DFT results

We ran PET-OMat-S (machine-learned potential) on corundum-type In2O3 (space group R-3c) (-3% uniaxial strain along [0001]) and found that its volume is 13.1 Å³/atom. In experiments on unstrained In2O3 (R-3c), the volume is 12.61 Å³/atom (diffraction).
We ran vdW-DF2 on BaNiS2 (space group P4/nmm) (+2% uniaxial strain along [110]) and found that its volume is 24.1 Å³/atom. In experiments on unstrained BaNiS2 (P4/nmm), the volume is 21.82 Å³/atom (diffraction).
We ran PET-OMat-S (machine-learned potential) on LaGa2 (space group P6/mmm) (+0.5% biaxial strain in the (0001) plane) and found that its volume is 24.3 Å³/atom. As measured, unstrained LaGa2 (P6/mmm) has a volume of 23.71 Å³/atom (diffraction).
When HgPbSSe (space group Pmm2) is calculated with PET-OMat-S (machine-learned potential), the volume is 28.5 Å³/atom.